First-principles data

## Mg₄ZnO₅ [No. 166], at a pressure of 3 GPa
DD-PBE0 results
theoretical energy band gap: 6.6 eV

## BaPbZr₂O₆ [No. 44]
MS-B86bl results
theoretical energy band gap: 3.7 eV

## TaSb2 [I4/mmm]
optB88-vdW results
remark: doubtful: it relaxed to a cell whose proportions differ from the given one's by over 8%
theoretical energy band gap: 0.0 eV
lab value: TaSb2 (C2/m): band gap 0 eV (a metal, no gap)

## BaRuAs [P4/nmm], -2% biaxial strain in the (001) plane
DFT (r2SCAN) results
theoretical energy band gap: 0.0 eV

## YInN₂ [No. 141], cell parameters taken from ScInN₂
r2SCAN+rVV10 results
theoretical energy band gap: 2.2 eV

## MgNi2As2 [Fmmm]
HSE12 results
theoretical energy band gap: 0.0 eV

## Al₂RuGa₃ [No. 166], cell parameters taken from Mg₂RuGa₃
hybrid DFT (HSE06) results
theoretical energy band gap: 0.0 eV

## Heusler VNi₂Sn
DFT (PBEsol) results
theoretical energy band gap: 0.0 eV

## cubic InN
hybrid DFT (HSE06) results
theoretical energy band gap: 0.5 eV
lab value: band gap 0.61 eV (zincblende, direct)

## zinc-blende InP
M08-SO results
theoretical energy band gap: 2.7 eV
lab value: band gap 1.35 eV (sphalerite, at Γ)

## alpha-MgH₂ [No. 136], at a pressure of 1.5 GPa
HSEsol results
theoretical energy band gap: 4.7 eV

## Rb₂TeBr₆ [No. 87]
r2SCAN+D3(BJ)-ATM results
theoretical energy band gap: 2.3 eV
lab value: Rb2TeBr6 (Fm-3m): optical gap 2.0 eV (300 K, diffuse reflectance)

## ottemannite (Sn₂S₃) [No. 62], [010] axis strained uniaxially by +1%
TASK results
theoretical energy band gap: 1.5 eV
lab value: unstrained Sn2S3 (Pnma): band gap 1.1 eV (single crystal, XPS and inverse photoemission)

## CuO [P42/mmc]
PBEsol+DMFT results
theoretical energy band gap: 2.3 eV

## V6Mo [R-3], -3% biaxial strain in the (0001) plane
DFT-LDA results
theoretical energy band gap: 0.0 eV

## Mg₂Cd₂SSe₃ [No. 156], biaxially strained by -1% in the (112̄0) plane
DD-r2SCANH results
theoretical energy band gap: 2.9 eV

## β-TaNO [No. 14]
hybrid DFT (HSE06) results
theoretical energy band gap: 3.1 eV
lab value: band gap 2.29 eV

## In2GaAlTe4 [C2]
GW (G0W0@HSE06) results
theoretical energy band gap: 1.4 eV

## CeSnO₄ [No. 123], biaxially strained by -1.5% in the (001) plane
hybrid DFT (HSE06) results
theoretical energy band gap: 2.2 eV

## BaSrBi₂S₅ [No. 8], under +3.6% shear between [100] and [010]
hybrid DFT (HSE06) results
theoretical energy band gap: 2.0 eV

## MgCd3Te3Se [R3m]
PBEsol0 results
theoretical energy band gap: 2.3 eV

## Mg₂Cd₄TeSSe₄ [No. 12], biaxially strained by -0.75% in the (001) plane
hybrid DFT (HSE06) results
theoretical energy band gap: 0.4 eV

## CsCuSe [No. 63], [100] axis strained uniaxially by +2.4%
DFT-LDA results
theoretical energy band gap: 1.6 eV

## Mg₂HgZn₂O₅ [No. 160], at a pressure of 6 GPa
optPBE-vdW results
remark: doubtful: the gap is so narrow that the bands may be crossed or inverted
theoretical energy band gap: 0.1 eV

## Si₄GeSn₃ [No. 8]
hybrid DFT (HSE06) results
remark: doubtful
theoretical energy band gap: 0.3 eV

## CaC₂-II
DD-RSH-CAM results
theoretical energy band gap: 4.3 eV

## Fe2AlB2 [Cmmm]
DFT (r2SCAN) results
theoretical energy band gap: 0.0 eV
lab value: band gap 0 eV (metallic, no gap)

## Ba₃Sc₂ZrS₅O₄ [No. 1]
hybrid DFT (HSE06) results
theoretical energy band gap: 2.9 eV

## TiSiC₂ [No. 160], +2% biaxial (0001) strain at constant perpendicular cell length
rev-vdW-DF2 results
theoretical energy band gap: 1.1 eV

## Nb₂W₃Mo₄ [No. 164]
HISS results
theoretical energy band gap: 0.0 eV

## LaMnSi₂ [No. 63]
HSE12s results
theoretical energy band gap: 0.0 eV

## Y₂MnRu₃Si₄ [No. 21]
HISS results
theoretical energy band gap: 0.0 eV